compound & symmetry & system & functional & result & expt. \\
\hline
GaTi6As & No. 187 & biaxially strained by +2% in the (0001) plane & DFT-PBEsol & lattice parameter a 5.719 Å; lattice constant c 4.496 Å; calculated density 5.630 g/cm3; mean distance to the closest neighbouring atom 2.773 Å; shortest Ga–neighbor distance in the first coordination shell 2.779 Å; longest Ga bond length in the first coordination shell 2.860 Å & - \\
W5Si3 & I4/mcm & +1% uniaxial strain along [001] & DFT-PBEsol & lattice parameter a 9.572 Å; lattice constant c 4.988 Å; calculated density 14.59 g/cm3; mean distance to the closest neighbouring atom 2.515 Å; shortest W–neighbor distance in the first coordination shell 2.494 Å; longest W bond length in the first coordination shell 3.215 Å & unstrained W5Si3 (W5Si3 type, I4/mcm): a = 9.61, c = 4.96 Å; unstrained W5Si3 (tetragonal, I4/mcm): density = 14.523 g/cm³ \\
Sn3HfSe8 & No. 164 & - & PBE+D3(BJ) & lattice parameter a 7.637 Å; lattice constant c 6.033 Å; calculated density 6.356 g/cm3; mean distance to the closest neighbouring atom 2.700 Å; shortest Sn–neighbor distance in the first coordination shell 2.713 Å; longest Sn bond length in the first coordination shell 2.743 Å & - \\
NaInO & No. 123 & biaxially strained by +0.5% in the (001) plane & DFT-PBEsol & lattice parameter a 3.363 Å; lattice constant c 4.442 Å; calculated density 5.083 g/cm3; mean distance to the closest neighbouring atom 2.273 Å; shortest In–neighbor distance in the first coordination shell 2.221 Å; longest In bond length in the first coordination shell 2.221 Å & - \\
Zn4Hg3MgS8 & No. 6 & uniaxial strain ∥ [100]: +0.75% & DFT-PBEsol & lattice parameter a 6.891 Å; b-axis length 3.920 Å; lattice constant c 12.97 Å; calculated density 5.421 g/cm3; mean distance to the closest neighbouring atom 2.379 Å; shortest Zn–neighbor distance in the first coordination shell 2.308 Å & - \\
BiAuLi2 & No. 216 & - & DFT-PBEsol & lattice parameter a 6.689 Å; calculated density 9.316 g/cm3; mean distance to the closest neighbouring atom 2.897 Å; shortest Bi–neighbor distance in the first coordination shell 2.897 Å; longest Bi bond length in the first coordination shell 2.897 Å & a = 6.65 Å (diffraction) \\
Ni2Co2GeSi3 & No. 6 & - & DFT-PBEsol & lattice parameter a 5.226 Å; b-axis length 3.160 Å; lattice constant c 5.776 Å; calculated density 6.826 g/cm3; mean distance to the closest neighbouring atom 2.269 Å; β (conventional cell) 90.07 deg & - \\
V2Mn4O13 & No. 69 & - & PBE+U & lattice parameter a 3.817 Å; b-axis length 12.01 Å; lattice constant c 19.19 Å & - \\
PbTaSe2 & No. 187 & at a pressure of 2 GPa & DFT-PBEsol & lattice parameter a 3.390 Å; lattice constant c 9.284 Å; calculated density 9.814 g/cm3; mean distance to the closest neighbouring atom 2.671 Å; shortest Pb–neighbor distance in the first coordination shell 2.977 Å; longest Pb bond length in the first coordination shell 2.977 Å & PbTaSe2 (alpha phase, hexagonal, P-6m2) at ambient pressure: a = 3.45, c = 9.35 Å (X-ray diffraction) \\
GaLi3 & No. 225 & uniaxial strain ∥ [111]: -0.5% & DFT-PBE & lattice parameter a 6.373 Å; calculated density 2.324 g/cm3; mean distance to the closest neighbouring atom 2.749 Å; shortest Ga–neighbor distance in the first coordination shell 2.750 Å; longest Ga bond length in the first coordination shell 2.763 Å; mean strain normal to the load axis 0.062 % & - \\
ordered Ge2.5Si0.5N4 & No. 6 & uniaxial strain ∥ [001]: -2% & DFT-PBE & lattice parameter a 8.050 Å; b-axis length 3.085 Å; lattice constant c 7.889 Å; calculated density 4.884 g/cm3; mean distance to the closest neighbouring atom 1.815 Å; shortest Ge–neighbor distance in the first coordination shell 1.831 Å & - \\
Fe2BiLaO6 & No. 146 & biaxially strained by +1% in the (0001) plane & DFT-PBE & lattice parameter a 5.674 Å; lattice constant c 13.68 Å; calculated density 7.258 g/cm3; mean distance to the closest neighbouring atom 2.055 Å; shortest Fe–neighbor distance in the first coordination shell 1.946 Å; longest Fe bond length in the first coordination shell 2.168 Å & - \\
MoTa4C5 & No. 166 & biaxially strained by +0.75% in the (10-10) plane & DFT-PBEsol & lattice parameter a 3.120 Å; lattice constant c 38.47 Å; calculated density 13.43 g/cm3; mean distance to the closest neighbouring atom 2.207 Å; shortest Ta–neighbor distance in the first coordination shell 2.204 Å; longest Ta bond length in the first coordination shell 2.232 Å & - \\
Pd2Pt2GeSi3 & No. 6 & biaxially strained by -2% in the (001) plane & DFT-PBEsol & lattice parameter a 5.500 Å; b-axis length 3.490 Å; lattice constant c 6.156 Å; calculated density 10.68 g/cm3; mean distance to the closest neighbouring atom 2.428 Å; shortest Pt–neighbor distance in the first coordination shell 2.414 Å & - \\
NiCo2Fe3 & No. 65 & biaxially strained by +3% in the (001) plane & DFT-PBE & lattice parameter a 4.012 Å; b-axis length 12.05 Å; lattice constant c 2.865 Å; calculated density 8.251 g/cm3; mean distance to the closest neighbouring atom 2.458 Å; shortest Ni–neighbor distance in the first coordination shell 2.465 Å & - \\
Pd5Pt5Ba2 & No. 65 & biaxially strained by -2.25% in the (001) plane & DFT-PBEsol & lattice parameter a 5.301 Å; b-axis length 9.242 Å; lattice constant c 8.898 Å; calculated density 13.58 g/cm3; mean distance to the closest neighbouring atom 2.738 Å; (001) out-of-plane strain 1.706 % & - \\
TiSi & No. 65 & - & DFT-PBEsol & lattice parameter a 3.635 Å; b-axis length 4.110 Å; lattice constant c 3.789 Å; calculated density 4.457 g/cm3; mean distance to the closest neighbouring atom 2.625 Å; shortest Ti–neighbor distance in the first coordination shell 2.625 Å & TiSi (Pnma): density = 4.21 g/cm³ (X-ray) \\
Zr3Mo3Si2 & R32 & +2% biaxial strain in the (0001) plane & DFT-PBEsol & lattice parameter a 7.389 Å; lattice constant c 8.615 Å; calculated density 7.554 g/cm3; mean distance to the closest neighbouring atom 2.617 Å; shortest Mo–neighbor distance in the first coordination shell 2.571 Å; longest Mo bond length in the first coordination shell 3.204 Å & - \\
ZrTa2C3 & P21/m & +0.5% uniaxial strain along [001] & DFT-r2SCAN & lattice parameter a 5.560 Å; b-axis length 3.201 Å; lattice constant c 7.889 Å; calculated density 11.57 g/cm3; mean distance to the closest neighbouring atom 2.246 Å; shortest Ta–neighbor distance in the first coordination shell 2.229 Å & - \\
Zr2PbBaO6 & No. 38 & at a pressure of 12 GPa & DFT-r2SCAN & lattice parameter a 8.178 Å; b-axis length 5.796 Å; lattice constant c 5.827 Å; calculated density 7.490 g/cm3; mean distance to the closest neighbouring atom 2.139 Å; relative volume change -6.624 % & - \\
Sc3Zn2CdGa3O12 & Cm & - & DFT-PBEsol & lattice parameter a 5.721 Å; b-axis length 9.904 Å; lattice constant c 8.792 Å; calculated density 5.322 g/cm3; mean distance to the closest neighbouring atom 1.977 Å; β (conventional cell) 102.6 deg & - \\
AlMoWTi & No. 216 & - & DFT-PBE & lattice parameter a 6.316 Å; calculated density 9.351 g/cm3; mean distance to the closest neighbouring atom 2.735 Å & - \\
Al2SeS & P-6m2 & +0.8% biaxial strain in the (0001) plane & PBE+D3(BJ) & lattice parameter a 3.668 Å; lattice constant c 15.90 Å; calculated density 2.958 g/cm3; mean distance to the closest neighbouring atom 2.392 Å; shortest Al–neighbor distance in the first coordination shell 2.348 Å; longest Al bond length in the first coordination shell 2.569 Å & - \\
Bi2RuAlO6 & Fm-3m & at 6 GPa & DFT-PBEsol & lattice parameter a 7.619 Å; calculated density 9.640 g/cm3; mean distance to the closest neighbouring atom 2.036 Å; shortest O–neighbor distance in the first coordination shell 1.860 Å; longest O bond length in the first coordination shell 1.949 Å; relative volume change -2.736 % & - \\